compound; space group; case; experimental value; functional; remark; result
ZrNbSn; I4/mmm, no. 139; -; -; r2SCAN; -; minimum optical phonon frequency ω_min at the Γ point (imaginary modes negative) 87.18 cm⁻¹
WMn2Pt; P4/mmm; -0.8% uniaxial strain along [110]; -; LDA; -; calculated band gap 0.0 eV
ScTeH; P-6m2, no. 187; -; -; HSE06; -; calculated band gap 1.2 eV
Rb4H3Cl; Pm-3m, no. 221; -; -; r2SCAN; -; cell volume per atom 31 Å³ per atom
Sc2ZrN3; Immm, no. 71; -; -; PBEsol; -; bulk modulus K 233 GPa
InAl5N6; P31m, no. 157; -; -; PET-OMAD-S (machine-learned potential); without LO-TO splitting; top zone-centre optical mode 747 cm⁻¹
BaLaNi2As2; P-3m1, no. 164; -; -; mBEEF; -; calculated band gap 0.0 eV
TiTe2 (titanium ditelluride); Fd-3m, no. 227; -; -; PET-OMAD-S (machine-learned potential); -; "GH 18.73 GPa; isotropic Young's modulus in the Voigt–Reuss–Hill (VRH) scheme 49.03 GPa; elastic stiffness coefficient c11 65.01 GPa; elastic stiffness coefficient c12 31.62 GPa; elastic stiffness coefficient c44 20.23 GPa; νH 0.309"
Rb3AuC4N4; R3c, no. 161; -; -; r2SCAN; -; E_form -0.3 eV per atom
orthorhombic yttrium indium oxide; -; -; YInO3 (P63cm): highest zone-centre phonon 611 cm⁻¹ (powder, 295 K, Raman); r2SCAN; without LO-TO splitting; top zone-centre optical mode 630 cm⁻¹
Ra2AuInO4; P4/mmm; -; -; r²SCAN+D3(BJ); -; cell volume per atom 19 Å³ per atom
MgZnSe2; P-4m2, no. 115; at 2 GPa; -; r2SCAN; -; "lattice thermal conductivity at 300 K, averaged over x, y and z 15.32 W/mK; basal-plane (⊥ c) lattice thermal conductivity at T = 300 K 16.18 W/mK; c-axis phonon thermal conductivity κph at T = 300 K 13.60 W/mK; isotropic average of the lattice thermal conductivity tensor at 300 K in the absence of isotopic disorder 16.21 W/mK"